HSE06 run on Am1 I1 O1, two-dimensional crystal finished: magnetization M = 2.00 μB per atom
r²SCAN run on Al5 As1 In2 P6 [No. 160], +1.5% biaxial strain in the (11-20) plane finished: directional harmonic mean hole mass ⟨1/m_h*⟩⁻¹ = 0.350 mₑ, strain energy per atom = 5.181 meV per atom, average in-plane stress (σ_xx + σ_yy)/2 (tensile > 0) = 2.473 GPa
r²SCAN run on Na2CO3 [P63/mmc], -0.5% biaxial strain in the (0001) plane finished: V/N = 12.0 Å^3/atom [observed: unstrained Na2CO3 (C2/m): volume 11.39 Å³/atom (110 K, diffraction)]
SevenNet-0 (machine-learned potential) run on Cr1 Rh2 Te4 [No. 12], -3% biaxial strain in the (100) plane, other dimensions held finished: strain energy per atom = 12.61 meV per atom, average in-plane stress (σ_xx + σ_yy)/2 (tensile > 0) = -2.763 GPa
M05-2X run on CSi5 [C222], +4.5% biaxial strain in the (010) plane finished: calculated VBM–CBM gap = 2.25 eV
vdW-DF2 run on C4 Cr1 Ti1 V2 [No. 160] finished: density of states within about 0.2 eV of the Fermi energy = 0.546 states/eV per atom
MS-PBEl run on C5H9NO6S [No. 2], +3% uniaxial strain along [001], other dimensions held finished: calculated smallest valence-to-conduction band gap at the same k-point = 3.830 eV
SevenNet-l3i5 (machine-learned potential) run on MnPt2PdCo2 [P4mm] finished: elastic constant C44 = 83.09 GPa, Poisson's ratio (Voigt–Reuss–Hill average) = 0.360, longitudinal acoustic velocity (polycrystalline average) = 4.663 km s⁻¹, transverse elastic wave velocity in the polycrystal = 2.179 km s⁻¹, Debye temperature from elastic constants = 308.9 K
r²SCAN run on FeCl2, sheet, on the lattice of CuCl2 finished: magnetization M = 1.33 μB per atom
HSE06 run on Ba3 Ge3 Pb2 Sn1 Sr3 [No. 5] finished: calculated VBM–CBM gap = 0.00 eV
r²SCAN run on Zr2TiV6Mn3 [Immm], -1% uniaxial strain along [001] finished: calculated VBM–CBM gap = 0.00 eV
HSE06 run on Mn2 Se3 [No. 148] finished: calculated VBM–CBM gap = 0.00 eV